At the GGA-PBEsol level, CoTiF6 (Fm-3m) (-1.5% (001) biaxial strain) (remark: not the ground state) shows a volume of 14.0 Å³ per atom.
According to r²SCAN, Ti3MoSi4 (Pmmm) (-1.5% (010) biaxial strain) has a volume of 14.2 Å³ per atom.
At the rev-vdW-DF2 level, Pb2CdI6 (P3m1) shows a volume of 40.0 Å³ per atom.
At the PET-OMat-S (machine-learned potential) level, HgZnSnS4 (I-4) (-1.5% uniaxial strain along [110]) shows a volume of 25.3 Å³ per atom.
According to PET-MAD-S 1.6 (machine-learned potential), rock-salt AgF (Fm-3m) has a volume of 14.9 Å³ per atom. Measurements on AgF (Fm-3m) find a volume of 14.89 Å³/atom (diffraction).
According to GFN1-xTB (tight binding), titanium dioxide-B (+2.4% (001) biaxial strain) has a volume of 10.9 Å³ per atom. When unstrained TiO2 (P42/mnm) is measured, the volume is 10.40 Å³/atom (diffraction).
According to GGA-PBEsol, Ti4CN3 (Pmmm) has a volume of 9.4 Å³ per atom.
At the GGA-PBE level, RbCaBr2I (Pmma) (+2.4% [001] uniaxial strain) shows a volume of 41.4 Å³ per atom.
At the GGA-PBEsol level, MgHf2O5 (Cmcm) (+2.25% uniaxial strain along [001]) shows a volume of 13.2 Å³ per atom.
According to PBE+D3, rock-salt cadmium oxide has a volume of 13.5 Å³ per atom. In experiments on it, the volume is 12.95 Å³/atom (diffraction).
At the GGA-PBE level, Fe2PtNi (P3m1) shows a volume of 13.0 Å³ per atom.
At the PET-OMat-S (machine-learned potential) level, SnSiO4 (C2) (+2% [100] uniaxial strain) shows a volume of 19.1 Å³ per atom.
According to GGA-PBEsol, Na5F3Cl2 (R-3m) (at 3 gigapascals) has a volume of 14.9 Å³ per atom.
At the GGA-PBE level, LaY5O9 (Cm) shows a volume of 14.4 Å³ per atom.
According to PET-OMat-S (machine-learned potential), LiZnP (F-43m) (+1% uniaxial strain along [001]) has a volume of 15.9 Å³ per atom. In the lab, unstrained LiZnP (F-43m) shows a volume of 16.08 Å³/atom (diffraction).
At the GGA-PBEsol level, MgAl4HfN6 (Cm) shows a volume of 11.4 Å³ per atom.
At the PET-OMat-S (machine-learned potential) level, theta-CuGa2 (+3% (001) biaxial strain) shows a volume of 16.4 Å³ per atom. When unstrained CuGa2 (P4/mmm) is measured, the volume is 15.59 Å³/atom (diffraction).
At the DFT-LDA level, Si2CGe (Pmn21) shows a volume of 14.5 Å³ per atom.
According to PET-OMat-S (machine-learned potential), In6PAs4Sb (P3m1) (-1.2% [0001] uniaxial strain) has a volume of 30.0 Å³ per atom.
At the MACE-MPA-0 (machine-learned potential) level, SnWO5 (Pmn21) shows a volume of 14.5 Å³ per atom.
According to GGA-PBEsol, HfTi3Si4 (Pmmn) has a volume of 15.1 Å³ per atom.
At the GGA-PBEsol level, L12 ScPt3 shows a volume of 15.4 Å³ per atom. Experiment gives ScPt3 (Pm-3m) a volume of 15.45 Å³/atom (diffraction).
According to GGA-PBE, Sr2HfRuO6 (P4/mmm) (-1.5% biaxial strain in the (110) plane) has a volume of 13.0 Å³ per atom.
According to SevenNet-l3i5 (machine-learned potential), Sr2RuNbO6 (I4/m) (-3% (001) biaxial strain) has a volume of 12.6 Å³ per atom.